Calculated properties

HSEsol predicts that V8Rh in I4/mmm (-1.2% uniaxial strain along [001]) has a calculated Eg of 0.00 eV.
r2SCAN+rVV10 predicts that Sb2SnTe4 in R-3m (under biaxial strain of -1.2% in the (0001) plane) (remark: without LO-TO splitting) has a maximum zone-center phonon frequency (no LO-TO splitting) of 173 cm-1. In experiments on unstrained Sb2SnTe4 (R-3m), the highest zone-centre phonon is 160.9 cm⁻¹ (Raman scattering).
rVV10 predicts that AlGaSSe in Pm has a direction-averaged hole mass mh (harmonic mean) of 0.335 m_0, a Hill-averaged shear modulus GH of 17.67 GPa, an E_Hill of 44.97 GPa, a highest Γ-point phonon frequency of the simulation cell of 408.3 cm-1, a mixing enthalpy with respect to P2/m Ga2SeS and P2/m Al2SeS of -22.97 meV/atom and an isotropic Poisson ratio (VRH) of 0.272.
MACE-MPA-0 (machine-learned potential) gives La3N2S in P-3m1 (remark: without LO-TO splitting) a maximum zone-center phonon frequency (no LO-TO splitting) of 310 cm-1.